## HfVO4 (Pc)
PBEsol results
shortest V nearest-neighbour distance: 1.814 angstrom
first-shell V bond distance (max.): 2.241 angstrom

## AuPt (#221)
PBEsol results
density: 20.39 g cm⁻³
mean nearest-neighbor separation: 2.747 angstrom
a-axis lattice constant: 3.172 angstrom
shortest distance between gold and a neighbouring atom: 2.747 angstrom

## SnSiC2 (#156), -2% [0001] uniaxial strain
PBEsol results
a-axis lattice constant: 3.333 angstrom
c-axis lattice parameter: 16.08 angstrom
density: 5.498 g cm⁻³
mean nearest-neighbor separation: 1.967 angstrom
shortest Sn nearest-neighbour distance: 2.085 angstrom
first-shell Sn bond distance (max.): 2.167 angstrom

## ZnCoTe2 (#160), -1.5% [1-100] uniaxial strain
MACE-MPA-0 (machine-learned potential) results
E_strain: 0.783 meV/atom
tension-positive uniaxial stress: -0.627 GPa

## TaLi2SbO6 (#148)
PBE results
hole effective mass (harmonic mean over directions): 2.224 m0
G_VRH: 103.4 GPa
VRH Young's modulus: 252.2 GPa
C11: 273.6 GPa
C12: 58.43 GPa

## RuTaO4 (#65)
PET-OMat-S (machine-learned potential) results
volume: 11.5 Å^3/atom

## TiPbSr2O6 (#123)
MACE-MPA-0 (machine-learned potential) results
lowest Γ-point phonon frequency excluding acoustic modes (imaginary reported as negative): -236.4 cm-1

## Al2SeS, two-dimensional crystal
MACE-MPA-0 (machine-learned potential) results
formation energy from the elements: -0.73 eV atom⁻¹

## InAl2N3 (#71)
PBE results
bulk elastic modulus: 210 GPa

## TiZrGe2Si2 (#3), -1% equibiaxial strain in (001)
MACE-MPA-0 (machine-learned potential) results
volume: 15.9 Å^3/atom

## Zn5CdS6 (#38)
SevenNet-0+D3(BJ) (machine-learned potential) results
volume: 21.8 Å^3/atom

## Hf2TiS6 (P-3m1), on the lattice of Hf2TiSe6
HSE06 results
calculated direct gap Eg,dir: 1.499 eV

## Ta2YLaO8 (#3), -2% equibiaxial strain in (010)
MACE-MPA-0 (machine-learned potential) results
E_strain: 9.698 meV/atom
mean in-plane stress (negative in compression): -5.873 GPa

## rock-salt TlCl (Fm-3m)
GW (G0W0 from PBE) results
calculated Eg: 3.65 eV
experimental value: TlCl (cubic, Pm-3m): band gap 3.2 eV

## Pt4GeSi3 (#6), under uniaxial strain of +1.6% in the [010] direction, other dimensions fixed
rSCAN results
D(E) averaged from about 0.2 eV below to about 0.2 eV above EF: 0.232 states/eV per atom

## W5Ta (Cmmm)
PW91 results
D(E) averaged from about 0.2 eV below to about 0.2 eV above EF: 0.422 states/eV per atom

## baddeleyite TiO2
PBEsol results
volume: 9.6 Å^3/atom
experimental value: volume 8.68 Å³/atom (diffraction)

## delafossite LuAgO2 (R-3m), +1.5% uniaxial strain along [11-20]
PET-OMat-S (machine-learned potential) results
lowest Γ-point phonon frequency excluding acoustic modes (imaginary reported as negative): 73.98 cm-1

## Sb2Te3 (#15)
PBE+D3(BJ) results
D(E) averaged from about 0.2 eV below to about 0.2 eV above EF: 0.374 states/eV per atom
energy relative to the Pnma phase: 57.63 meV/atom

## HfZr2TiN4 (C2/m)
vdW-DF-cx results
D(E) averaged from about 0.2 eV below to about 0.2 eV above EF: 0.370 states/eV per atom

## Cr3CAs (#63)
PBE results
maximum local spin moment: 1.220 μB

## Cs3KBrICl2 (#123)
PET-OMat-S (machine-learned potential) results
formation energy from the elements: -1.90 eV atom⁻¹

## Pd7Ti4Ge6 (#229)
PBEsol results
D(E) averaged from about 0.4 eV below to about 0.4 eV above EF: 0.869 states/eV per atom

## In2Sc2YN5 (#71)
PBE results
G_VRH: 108.8 GPa
VRH Young's modulus: 269.1 GPa
Poisson's ratio (Voigt–Reuss–Hill average): 0.237
polycrystalline longitudinal sound velocity: 7.129 km/s
polycrystalline shear wave velocity: 4.186 km/s